DFT results

Ga2AlAs3 (space group #119); RPBE; volume: 24.5 Å3/atom
L12 Ni3Ge, +2.4% uniaxial strain along [111]; PBEsol; mean Fermi velocity ⟨vF⟩: 1.626 10⁵ m/s; directionally averaged bare plasma frequency: 1.735 eV; free-carrier plasma energy in the ab plane: 1.745 eV; ħω_p,c: 1.714 eV; ρ × λ (directional average): 26.03 10⁻¹⁶ Ω m²; basal-plane resistivity scaling figure of merit (ρ0λ): 25.37 10⁻¹⁶ Ω m²
wurtzite AlN, +2% biaxial strain in the (0001) plane, other dimensions held; HSE06; computed min. direct gap: 5.012 eV [experiment: unstrained AlN (wurtzite, P63mc): band gap = 6.0 eV (300 K)]
perovskite KTaO3, at 15 GPa; LDA; computed min. direct gap: 2.797 eV [experiment: KTaO3 (Pm-3m) at ambient pressure: smallest direct gap = 4.15 eV (295 K, spectroscopic ellipsometry)]
TiZrVC2 (space group #160); PBEsol; room-temperature resistivity: 26.2 μΩ·cm
B4 ZnO, -1.5% biaxial strain in the (0001) plane; RPBE; volume: 12.5 Å3/atom [experiment: unstrained ZnO (P63mc): volume = 11.90 Å³/atom (293 K, diffraction)]
CsICl2 (space group R-3m); PBEsol; hole effective mass (harmonic mean over directions): 1.314 m₀
fluorite-type PtSn2, +3% uniaxial strain along [111], other dimensions held; PBE; computed energy gap: 0.00 eV
rock-salt ScAs; PET-OMat-S (machine-learned potential); longitudinal sound speed in the polycrystalline material: 5.588 km s⁻¹; polycrystalline shear wave velocity: 3.235 km s⁻¹; ΘD (elastic): 389.3 K
CaTl3 (space group #221); r2SCAN+rVV10; mean density of states in a window of roughly ±0.2 eV centred on EF: 0.508 states/eV per atom; mean Fermi velocity ⟨vF⟩: 9.477 10⁵ m/s
Ti2CO (space group #166); MACE-MPA-0 (machine-learned potential); volume: 10.1 Å3/atom
wurtzite Si0.5Ge0.5 (space group #186), -2.4% biaxial strain in the (0001) plane, other dimensions held; PBE; computed energy gap: 0.42 eV [experiment: Si0.5Ge0.5 (alloy, amorphous): optical gap = 1.43 eV (film, hydrogenated a-Si,Ge:H, about 50 at.% Ge, magnetron sputtered, Tauc plot)]
rock-salt CaS; r2SCAN+rVV10; volume: 22.9 Å3/atom [experiment: volume = 23.03 Å³/atom (diffraction)]
TaMo2 (space group #164); PBEsol; volume: 16.0 Å3/atom
bcc Mo, +1.5% shear strain between [110] and [001]; PW91; mean density of states in a window of roughly ±0.2 eV centred on EF: 0.621 states/eV per atom; mean Fermi velocity ⟨vF⟩: 8.086 10⁵ m/s; directionally averaged bare plasma frequency: 8.930 eV; ρ × λ (directional average): 5.748 10⁻¹⁶ Ω m² [experiment: Mo (Im-3m): product of resistivity and mean free path = 7.7 10⁻¹⁶ Ω m² (film, 295 K, by Fuchs' model, Fuchs-Sondheimer fit of resistivity against thickness); unstrained Mo (Im-3m): plasma energy = 7.5 eV]
Pb2MgS2Se (space group P-3m1), on the lattice of Pb2CdS2Se; PBE0; computed min. direct gap: 1.925 eV
HfNbSi2 (space group R-3m); PBEsol; E_f: -0.44 eV/atom
TiSiC2 (space group #156), +2% uniaxial strain along [0001]; HSE06; computed energy gap: 1.73 eV
diamond-cubic Ge; PBEsol; bulk modulus B0: 68 GPa [experiment: bulk modulus = 75 GPa (diamond, 300 K)]
chalcopyrite Ga0.5Al0.5N; PBEsol; E_f: -1.06 eV/atom
CaSi2 (space group #139); SCAN; volume: 23.8 Å3/atom [experiment: CaSi2 (P-3m1): volume = 22.25 Å³/atom (diffraction)]
argutite (GeO2), -0.75% biaxial strain in the (001) plane; HSE06@PBE; computed energy gap: 3.49 eV [experiment: unstrained GeO2 (rutile, P42/mnm): band gap = 4.68 eV (10 K, optical absorption)]
NaTlO2 (space group #166); LDA; electron effective mass: 0.22 m₀
rock-salt TaC (space group Fm-3m), +0.5% biaxial strain in the (001) plane; PBEsol; room-temperature resistivity: 15.8 μΩ·cm [experiment: unstrained TaC (NaCl type, Fm-3m): resistivity = 30 μΩ cm]